Simulation summary

compound; symmetry; case; functional; remark; result; lab value
Co₂Cu₂Ni; P1̄; P1̄ ordered phase, 50% dissimilar pairs; optPBE-vdW; doubtful: it includes the strain energy of another functional's geometry; energy per atom referenced to the C2/m atomic arrangement 2.279 meV per atom; -
NiPtCuAl3; Pmm2; at 7.5 GPa; HSEsol; -; calculated band gap 0.00 eV; -
ScNi₂; Fd3̄m; -; DFT-PBEsol; -; lowest zone-center optical phonon frequency (negative if imaginary) 110.8 1/cm; -
AgSnGe₂Te₄; P2/m; uniaxial strain ε = +0.75% along [010]; DFT-PBEsol; -; "DOS within ~0.2 eV of E_F 0.435 states/eV per atom; energy difference ΔE with respect to the unstrained lattice 0.301 meV per atom; uniaxial stress (tension positive) 0.439 GPa"; -
La2Rh2SiGeN2; Imma; at 7.5 GPa; DFT-r2SCAN; -; "longest Si bond length in the first coordination shell 1.751 Å; volumetric strain -4.424 %"; -
LuGaO₃; P6₃/mmc; -; HSE06@PBE; -; calculated band gap 4.24 eV; -
NbW₅Mo; Fmm2; (001) biaxial strain, ε = +0.75%; PET-MAD-S 1.6 (machine-learned potential); -; mean atomic volume 16.4 A^3/atom; -
KNbO₃; Pm3̄m; -; DFT-r2SCAN; -; mean atomic volume 12.8 A^3/atom; KNbO3 (P4mm): volume 12.98 Å³/atom (diffraction)
Sr₂ZnGeN; P2₁/m; -; DFT-PBEsol; -; θ_D from elastic constants 278.6 K; -
BaBiF₆; R3̄m; at p = 4 GPa; DFT-r2SCAN; -; volumetric strain -5.904 %; -
Ti₄FeRh; P4/mmm; -; OFR2; -; calculated band gap 0.00 eV; -
Hf₂NbSe₂Te₄; P3m1; (0001) biaxial strain, ε = +3%; TASK; -; DOS within ~0.2 eV of E_F 0.314 states/eV per atom; -
Ar; Im3̄m; at p = 2 GPa; optB86b-vdW; -; calculated minimum vertical band gap 8.969 eV; Ar (Fm-3m) at ambient pressure: band gap 14.2 eV (exciton series limit in absorption and reflection)
Bi2WO6; Aea2; -; DFT-PBEsol; -; hole effective mass (harmonic mean over directions) 4.248 m_e; -
Au2Ge; Fm-3m; -; DFT-r2SCAN; -; "DOS within ~0.2 eV of E_F 0.373 states/eV per atom; average Fermi velocity 10.93 10⁵ m/s; Hill shear modulus 12.42 GPa; Hill-averaged Young's modulus 35.86 GPa; elastic stiffness c11 118.9 GPa; elastic stiffness c12 99.56 GPa"; -
Ga2Al4N3As3; P3m1; -1.6% uniaxial strain along [1-100]; DFT-PBEsol; -; "DOS within ~0.4 eV of E_F 0.118 states/eV per atom; energy difference ΔE with respect to the unstrained lattice 1.375 meV per atom; uniaxial stress (tension positive) -1.821 GPa"; -
Ta₃NbO₅; Cm; -; DFT-r2SCAN; -; DOS within ~0.2 eV of E_F 0.304 states/eV per atom; -
GeS2; I-42d; +1.5% uniaxial strain along [001]; DFT-HSE06; -; mean transverse normal strain -0.770 %; -
InAl₅AsSb₅; P3m1; -; WC; doubtful: it includes the strain energy of another functional's geometry; formation energy from the elements -0.16 eV per atom; -
Y₃SnN; Pm3̄m; -; DFT-r2SCAN; doubtful: two programs disagree under PBEsol; DOS within ~0.2 eV of E_F 0.546 states/eV per atom; -
C6H6N2O2Te; P-1; -; r²SCAN+D4+SOC; -; average electron effective mass 2.19 m_e; -
MnCr₂SiSe₆; R3; (0001) biaxial strain, ε = +2%; DFT (LDA); -; "DOS within ~0.2 eV of E_F 0.303 states/eV per atom; near-E_F spin polarization 32.56 %; largest local spin magnetic moment μ_spin 4.236 Bohr magnetons"; -
Ti7Te; Fm-3m; -; DFT-PBEsol; -; "DOS within ~0.2 eV of E_F 1.362 states/eV per atom; Hill shear modulus 40.78 GPa; Hill-averaged Young's modulus 110.1 GPa; elastic stiffness c11 139.5 GPa; elastic stiffness c12 113.0 GPa; elastic stiffness c44 82.61 GPa"; -
X2-Sc₂SiO₅; -; -; DFT-HSE06; -; calculated band gap 6.40 eV; -